Computed values

compound & symmetry & system & measured & functional & remark & result \\
\hline
Cr$_4$MoW$_3$N$_8$ & P$\bar{3}$m1, no. 164 & - & - & PBEsol & doubtful: the cell and its end members may not have kept one structure & energy of mixing ΔE$_{mix}$ (reference states: CrMoN$_2$ and CrWN$_2$, both in space group P$\bar{3}$m1) -1.758 meV atom⁻¹ \\
CdSb & Pbca & - & volume 28.46 Å³/atom (diffraction) & MACE-MPA-0+D3(BJ) (machine-learned potential) & - & cell volume per atom 28.8 A^3/atom \\
ScGaN$_2$ & R$\bar{3}$m, no. 166 & - & - & HSE06 & - & theoretical largest energy gap near the Fermi level 2.714 eV; theoretical gap between the highest occupied and lowest unoccupied levels 2.714 eV \\
Ti$_4$Pt$_4$Sn$_3$Pb & P$\bar{4}$3m, no. 215 & - & - & PBE & doubtful: it includes the strain energy of another functional's geometry & formation energy -0.68 eV/atom \\
(11$\bar{2}$0)-oriented Hf$_4$Al$_2$CN surface & P$\bar{3}$m1, no. 164 & film 6.4 angstroms in thickness & - & PBEsol & - & work function 3.37 eV \\
La2ScAlO6 & R-3 & (11-20) surface, 5.6 Å film & - & PBEsol & - & surface energy γ 1.12 J m⁻² \\
MnP-type PtSi & - & - & volume 14.95 Å³/atom (diffraction) & PBEsol & - & cell volume per atom 14.9 A^3/atom \\
(11$\bar{2}$0)-oriented InAlS$_3$ surface & R3c, no. 161 & film 9.4 angstroms in thickness & - & PBE0@PBE & - & theoretical direct gap E$_g$,dir 3.112 eV \\
WS$_3$ & P4/ncc, no. 130 & - & - & HSE06@PBE & - & theoretical band gap 1.39 eV \\
Si3C & P-4m2 & - & - & GFN1-xTB (tight binding) & - & theoretical band gap 0.00 eV \\
Ta$_3$NbP$_4$ & C2, no. 5 & - & - & PBEsol & - & maximum zone-centre phonon frequency ω$_{max}$ of the modelled cell 415.6 1/cm; energy of mixing ΔE$_{mix}$ (reference states: NbP and TaP, both in space group I41md) -1.173 meV atom⁻¹ \\
HfZrS3Se & P3m1 & P substituting for S (site 1 of 3), 1 in 12 & - & PBE+D3(BJ) & - & substitution energy E$_{sub}$ 2.63 eV \\